DFT results

formula  symmetry  system  method  remark  result  observed
monoclinic Cr2FeTe4  No. 12  -  r2SCAN+rVV10  -  magnetic moment 1.37 μB per atom  -
monoclinic AsNaSe2  No. 9  -  HSE06  -  calculated band gap 1.67 eV  AsNaSe2 (Pc): band gap 1.75 eV (powder, optical absorption edge)
trigonal Li2N2Sn  No. 164  -  r²SCAN  -  formation energy -0.38 eV per atom  -
NaCN  Imm2  -  HSE06  -  calculated least direct gap 7.09 eV; density 1.66 g/cm³; energy above competing phases 191 meV/atom  NaCN (cubic, Fm-3m): density 1.6 g/cm³
Tl5Te2Cl  I4/mcm  -  r²SCAN  -  magnetic moment 0.00 μB per atom  -
orthorhombic Co3P2Re  No. 31  -  r²SCAN  -  formation energy -0.34 eV per atom  -
monoclinic AgAsSSe  No. 9  -  r²SCAN  -  volume 22.8 Å³ per atom  -
FeCoP3Se  P-1  -  r²SCAN  -  formation energy -0.43 eV per atom  -
rhombohedral Al2C2Zn  No. 166  -  r²SCAN  -  magnetic moment 0.00 μB per atom  -
orthorhombic Dy2NiO4  No. 55  -  r2SCAN+U  4f levels left out  calculated least direct gap 2.63 eV  -
In2VTe4  P-3m1  -  r2SCAN+rVV10  -  density 5.69 g/cm³; energy above competing phases -5 meV/atom; cohesive energy 3.38 eV/atom  -
BaY3H5  P4/nmm  -  r²SCAN  -  volume 17.8 Å³ per atom  -
cubic Au3Bi2K3  No. 217  -  r2SCAN+rVV10  -  magnetic moment 0.00 μB per atom  -
CdI2-type VCl2  P-3m1  -  PBE  -  magnetic moment 0.00 μB per atom  -
orthorhombic Br2Cl2Cs2Sr  No. 24  -  r2SCAN+rVV10  -  calculated least direct gap 5.15 eV  -
Pb2LaClF6  R3m  -  r2SCANh  -  magnetic moment 0.00 μB per atom  -
Rb2HgZnF6  Fm-3m  -  r²SCAN  -  magnetic moment 0.00 μB per atom  -
cubic tantalum carbide  -  -  PBE  -  density 14.30 g/cm³; energy above competing phases -10 meV/atom; cohesive energy 8.59 eV/atom; states at Fermi level 0.32 per eV per atom  density 14.65 g/cm³ (cubic, single crystal, 298 K), cohesive energy 8.51 eV per atom (cubic, atomization energy from thermochemical data at 298 K)
AgCu5I6  P3m1  -  r2SCAN+rVV10  -  formation energy -0.17 eV per atom  -
rhombohedral Cl6CsOs  No. 148  transition: Néel  r2SCAN+rVV10 fit to orders, mean field  -  mean-field Néel temperature by the fit to orders 120 K  -
tetragonal EuO8P2Si  No. 81  -  r²SCAN  -  density 3.55 g/cm³; energy above competing phases 182 meV/atom; cohesive energy 5.66 eV/atom  -
cubic BiTeTh2  No. 225  -  r²SCAN  -  density 11.21 g/cm³; energy above competing phases 22 meV/atom; cohesive energy 5.08 eV/atom; states at Fermi level 0.62 per eV per atom  -
tetragonal cadmium metaphosphate  No. 98  -  PBE  -  calculated least direct gap 4.17 eV  -
RbFeF3  I4/mcm  -  HSE06  -  calculated band gap 4.16 eV  -
orthorhombic BTh  No. 63  -  r²SCAN  -  magnetic moment 0.00 μB per atom  -
Heusler Co2FeGa  -  transition: Curie  PBE  -  energy of disordered spins above the order 158 meV per spin; share of their size that disordered spins keep 76 %; change of pressure as the spins disorder -0.5 GPa  -
cubic AlF6NaTl2  No. 225  -  HSE06  -  calculated band gap 5.60 eV  -
monoclinic arsenic trioxide  No. 5  -  HSE06  -  calculated band gap 4.72 eV  As2O3 (phase not stated): band gap 4.0 eV (approximate value)
orthorhombic Ag2HgI2S  No. 20  -  HSE06  -  calculated least direct gap 1.91 eV  -
LiCo3Si2  P-3m1  -  r²SCAN  -  magnetic moment 0.00 μB per atom  -
KFe2GeAs  I4mm  -  r²SCAN  -  calculated band gap 0.00 eV  -
monoclinic O5ScV3  No. 8  -  r2SCAN+U  -  density 4.84 g/cm³  -